Experimentally, Sr2YNbO6 (P21/c) has a volume of 14.05 Å³/atom (293 K, diffraction). DFT (PBEsol) gives monoclinic Sr₂YNbO₆ (C2/m, No. 12) a volume of 13.9 Å³ per atom.

LAK gives rhombohedral InAl₂BSb₄ (R3m, No. 160) a density of states within about 0.2 eV of the Fermi level of 0.048 states/eV per atom.

DFT (PBEsol) gives tetragonal Co₂NiCdN (P4/mmm, No. 123) a volume of 10.9 Å³ per atom.

DFT (PBEsol) gives α-SrSiO₃ (+1.2% (001) biaxial strain) an energy relative to the unstrained cell of 1.358 meV/atom and a mean in-plane stress, positive in tension of 1.214 GPa.

DFT (PBEsol) gives cubic Cs₂LiMoF₆ (Fm3̄m, No. 225) a net moment of 0.30 μB per atom.

HSE06 hybrid DFT gives tetragonal AuGaS₂ (I4̄2d, No. 122) (in the unit cell of AgGaS₂) a lowest optical phonon at the zone centre (negative if imaginary) of -40.90 cm⁻¹.

In experiments on YN (Fm-3m), the smallest direct gap is 1.45 eV (powder, optical absorption edge). HSE06 hybrid DFT gives rock-salt YN (Fm3̄m, No. 225) a calculated smallest direct gap of 1.537 eV.

r²SCAN+rVV10 predicts that monoclinic Co₃RhAs₄ (Pm, No. 6) has a volume of 13.6 Å³ per atom.

DSH gives ullmannite-type IrBiTe a calculated band gap of 0.86 eV.

r2SCAN meta-GGA predicts that W2P (I4/mcm) has a density of states within about 0.2 eV of the Fermi level of 0.600 states/eV per atom.

optB88-vdW predicts that tetragonal ordered Hf₅Zn₀.₅Cd₀.₅ (I4/mmm, No. 139) (remark: doubtful: it includes the strain energy of another functional's geometry) has an energy of mixing from Hf5Zn and Hf5Cd in the P4/mmm structure of 14.87 meV/atom.

DFT-LDA predicts that cubic RaZrO₃ (Pm3̄m, No. 221) has a static permittivity of 45.8.

r2SCAN meta-GGA predicts that orthorhombic ordered AlP₀.₂₅As₀.₇₅ (Amm2, No. 38) has a mean electron mass of 0.31 electron masses.

Measurements on Nb3Au (Pm-3n) find a volume of 17.73 Å³/atom (diffraction). r²SCAN+SOC gives cubic Nb₃Au (Pm3̄n, No. 223) a volume of 17.7 Å³ per atom.

DFT-LDA predicts that tetragonal TaVPd₂Al₂ (P4̄m2, No. 115) has a bulk modulus of 164 GPa.

PET-OMAD-S (machine-learned potential) predicts that cubic TiOsIrIn (F4̄3m, No. 216) (remark: without LO-TO splitting) has a top optical phonon of 216 cm⁻¹.

SevenNet-l3i5 (machine-learned potential) predicts that hexagonal YScNi₄Ga₂ (P6̄m2, No. 187) has a bulk modulus of 119 GPa.

SevenNet-0 (machine-learned potential) predicts that hexagonal SrCu₂ (P6/mmm, No. 191) has a bulk modulus of 48 GPa.

DFT (PBEsol) gives monoclinic ordered InCl₀.₄Br₀.₆ (C2/m, No. 12) an energy of formation of -0.71 eV per atom.

r²SCAN+D3(BJ) predicts that SICl (P1) has a density of 3.108 g/cm³, a mean distance to the nearest neighbour of 2.304 Å, a lattice constant a of 5.764 Å, a lattice constant b of 5.768 Å, a lattice constant c of 6.255 Å and a mean distance from the S site to its first shell of neighbours of 2.221 Å.

HSE06 hybrid DFT predicts that tetragonal BaGa₂Ge₂ (I4/mmm, No. 139) has a volume of 23.6 Å³ per atom.

HSE06 hybrid DFT predicts that cubic ordered Ba₀.₇₅Ca₀.₂₅ (Fm3̄m, No. 225) (in the unit cell of Ba₃Sr) (remark: doubtful) has a mean Fermi velocity of 2.641 10⁵ m/s.

HSE03 gives MgAgGaTe3 (Cm) a volume of 32.1 Å³ per atom.

DFT (PBEsol) gives rhombohedral ordered LaP₀.₅As₀.₅ (R3̄m, No. 166) a volume of 27.6 Å³ per atom.

PET-OMat-S (machine-learned potential) predicts that V3Fe (Pm-3n) (remark: without LO-TO splitting) has a top optical phonon of 361 cm⁻¹.

BEEF-vdW gives rhombohedral Lu₂SnN (R3̄m, No. 166) an energy of formation of -1.09 eV per atom.

In experiments on unstrained C (diamond, Fd-3m), the refractive index is 2.42 (average index). HSE06+BSE predicts that C (Fd-3m) (+1.5% biaxial strain in the (110) plane) has a refractive index at 589 nm with excitons of 2.518.

MACE-MPA-0 (machine-learned potential) predicts that tetragonal NbPt₆Ga (P4/mmm, No. 123) has a volume of 15.7 Å³ per atom.

PET-OMat-S (machine-learned potential) predicts that orthorhombic TiV₂Sb (Ama2, No. 40) has an energy of formation of -0.25 eV per atom.

vdW-DF-cx gives HfNiGe (Pnma) (remark: doubtful: it includes the strain energy of another functional's geometry) an energy of formation of -0.76 eV per atom.

r²SCAN-L gives rhombohedral MgY₂HfO₆ (R3̄, No. 148) a calculated band gap of 4.78 eV.

DFT (PBEsol) predicts that trigonal Pb₂CdSe₃ (P3̄m1, No. 164) has a bulk modulus of 59 GPa.